DFT results

Compound; Space group; Method; Remark; Highest phonon wavenumber at q = 0 (without LO–TO splitting) [cm⁻¹]; expt.
CrTa2O5N; Pmn21; r2SCAN+U; without LO-TO splitting; 869; -
BaCN2 (barium carbodiimide); R-3m; r2SCAN; without LO-TO splitting; 2002; BaCN2 (tetragonal, I4/mcm): highest zone-centre phonon = 1960 cm⁻¹ (powder, FT-IR)
Sr2P2Se6; R-3; r2SCAN+rVV10; "has imaginary modes; without LO-TO splitting"; 497; -
SrTaO2N (strontium tantalum oxynitride); Cc; r2SCAN; without LO-TO splitting; 987; -
PtS2O6F2; P-3; r2SCAN+rVV10; without LO-TO splitting; 1197; -
Ba2HfO4; Pbam; r2SCAN; "has imaginary modes; without LO-TO splitting"; 625; -
AgPS3; C2/m; r2SCAN; without LO-TO splitting; 603; -
K2NbBr4Cl2; C2/m; r2SCAN+rVV10; "has imaginary modes; without LO-TO splitting"; 339; -
wurtzite-stannite Cu2MgSiSe4; -; r2SCAN; without LO-TO splitting; 415; -
LiCrP2O7 (lithium chromium diphosphate); P21; r2SCAN+U; without LO-TO splitting; 1221; -
RbNdP4O12 (rubidium neodymium tetraphosphate); C2/c; r2SCAN; without LO-TO splitting; 1350; -
CrV4S8; P63/mmc; r2SCAN; without LO-TO splitting; 442; -